First-principles data

Q: What does r2SCAN meta-GGA give for Al2NP (space group P3m1, no. 156) (under biaxial strain of +2.4% in the (0001) plane)?
A: The cell volume per atom is 15 Å3/atom.

Task: estimate the DFT (PBE) result for HfZr2NbO8 (space group I-4) (-2% uniaxial strain along [001]).
Answer: cell volume per atom 11 Å3/atom

In experiments on MnTe2 (Pa-3), the volume is 27.89 Å³/atom (diffraction).
Task: estimate the PET-OMat-S (machine-learned potential) result for MnTe2 (space group Pa-3).
Answer: cell volume per atom 21 Å3/atom

Q: What does r²SCAN+rVV10 give for Sc2Ge2Te5 (space group P-3m1) (-0.5% biaxial strain in the (11-20) plane)?
A: The cell volume per atom is 28 Å3/atom.

Measurements on unstrained SiO2 (P3121) find a volume of 12.62 Å³/atom (diffraction).
Q: What does non-SCC DFTB (tight binding) give for SiO2 (space group Ima2, no. 46) (under biaxial strain of -0.8% in the (001) plane)?
A: The cell volume per atom is 16 Å3/atom.

As measured, unstrained Si3N4 (P63/m) has a volume of 10.42 Å³/atom (diffraction).
Task: estimate the DFT (PBEsol) result for gamma-Si3N4 (space group Fd-3m, no. 227) (under biaxial strain of +1.6% in the (110) plane).
Answer: cell volume per atom 9 Å3/atom

Q: What does MACE-MPA-0 (machine-learned potential) give for TeMoO6 (space group P4/mmm, no. 123) (at 5 gigapascals)?
A: The cell volume per atom is 14 Å3/atom.

Q: What does PBE+D3(BJ) give for ordered AlAs0.5Sb0.5 (space group P-4m2, no. 115) (under uniaxial strain of +2% in the [110] direction)?
A: The cell volume per atom is 26 Å3/atom.